- F5 Gd3 O1 S1 [Pm]: PBE+U heat of formation -4.0 eV per atom
- C1 Ge8 Pb3 [Pm]: PBE+D3(BJ) (remark: doubtful: it includes the strain energy of another functional's geometry) heat of formation 0.4 eV per atom
- Ge1 O8 Zr3 [Pmm2]: SevenNet-0 (machine-learned potential) heat of formation -2.8 eV per atom
- La2TiScO6 [P4/mmm]: GGA-PBE heat of formation -3.3 eV per atom
- Mo1 Re1 S3 Se1 [P3m1]: rev-vdW-DF2 (remark: doubtful: it includes the strain energy of another functional's geometry) heat of formation -0.7 eV per atom
- GaInPSb [C2/m]: GGA-PBEsol heat of formation 0.1 eV per atom
- C2 Ta2 V1 [R$\bar{3}$m]: PET-OMat-S (machine-learned potential) heat of formation -0.6 eV per atom
- Ta3SnTe6 [P63/mcm]: PW91 (remark: doubtful: it includes the strain energy of another functional's geometry) heat of formation -0.3 eV per atom
- Bi1 N1 Zr3 [Cmcm]: optB88-vdW (remark: doubtful: it includes the strain energy of another functional's geometry) heat of formation -1.1 eV per atom
- AgCuGa2O4 [P-6m2]: r²SCAN (remark: doubtful: it includes the strain energy of another functional's geometry) heat of formation -1.5 eV per atom
- Mn1 Ni9 Pt2 [Cmmm]: PET-OMat-S (machine-learned potential) heat of formation -0.1 eV per atom
- BaCO3 [Pnma]: r2SCAN+D3(BJ) (remark: doubtful: it includes the strain energy of another functional's geometry) heat of formation -2.4 eV per atom; vs experimental value: formation enthalpy = -1218.8 kJ/mol, or -2.5264 eV/atom (witherite, 298.15 K)
- Hf3 Si5 Ti2 Zr2 [C2]: GGA-PBEsol heat of formation -0.5 eV per atom
- beta-Si$_{3}$N$_{4}$ [P6$_{3}$/m], relaxed from P63/m: GGA-PBE (remark: doubtful: it includes the strain energy of another functional's geometry) heat of formation -1.1 eV per atom; vs experimental value: formation enthalpy = -828 kJ/mol (powder, 298.15 K, fluorine combustion calorimetry)
- Al1 B3 P4 [C2/m]: DFT-LDA (remark: doubtful: it includes the strain energy of another functional's geometry) heat of formation 0.0 eV per atom
- C1 Cr3 Fe1 Y1 [P6/mmm]: GGA-PBE heat of formation 0.1 eV per atom
- Ba2 Hf1 O6 Zr1 [P4/mmm]: SevenNet-l3i5 (machine-learned potential) heat of formation -3.3 eV per atom
- Al2 Se1 Te1 [R3m]: SCAN (remark: doubtful: it includes the strain energy of another functional's geometry) heat of formation -0.6 eV per atom
- Ga4 S1 Se2 Te1 [P3m1], 12% unlike-species pairs, P3m1 ordering: PBEsol+D3(BJ) heat of formation -0.5 eV per atom
- Hf1 Pd2 Se2 Te4 [P3m1]: PBE+D3(BJ) heat of formation -0.5 eV per atom
- In3 Na3 P2 [Pmmm]: MACE-MPA-0 (machine-learned potential) heat of formation 0.1 eV per atom
- Pt4GeSi3 [Pm]: r²SCAN heat of formation -0.6 eV per atom
- hexagonal FeGe, in the ferromagnetic phase: GGA-PBE (remark: doubtful: it includes the strain energy of another functional's geometry) heat of formation -0.1 eV per atom
- As3 Cd2 Rb5 [I4/mmm]: MS2 (remark: doubtful: it includes the strain energy of another functional's geometry) heat of formation -0.2 eV per atom